GGA-PBEsol gives a sheet of SnGeS2Se2 (remark: without LO-TO splitting) a highest optical phonon frequency at Γ of 347 1/cm.
PBE0 predicts that SiSn (P3̄m1, #164) (uniaxial [112̄0] strain of +2%, laterally clamped) (remark: doubtful) has a calculated band gap of 1.31 eV.
r2SCAN+rVV10 gives C₁₆H₄₈Ge₄Al₂P₂ (P1̄, #2) a volume of 9.9 Å³ per atom.
GGA-PBEsol gives U₃ReO₁₂ (Im3̄m, #229) a cell length a of 8.102 angstrom, a density ρ of 6.820 g/cm^3 and an average nearest-neighbor distance of 1.969 angstrom.
r²SCAN gives V4W4Sn (Imm2) (at 8 GPa) a DOS near EF (about ±0.2 eV) of 0.906 states/eV per atom.
r²SCAN gives Sr₂NiPd (P6₃/mmc, #194) a calculated band gap of 0.00 eV.
GGA-PBEsol gives CaZn₂As₂ (P4/nmm, #129) (remark: doubtful) a DOS near EF (about ±0.2 eV) of 0.259 states/eV per atom.
In experiments on BN (hexagonal layered, P63/mmc), the smallest direct gap is 6.36 eV (film, 300 K, photocurrent excitation spectroscopy). HSE06@PBE predicts that h-BN (P63/mmc) (-2.4% uniaxial strain along [1-100]) has a calculated Eg^dir of 4.886 eV.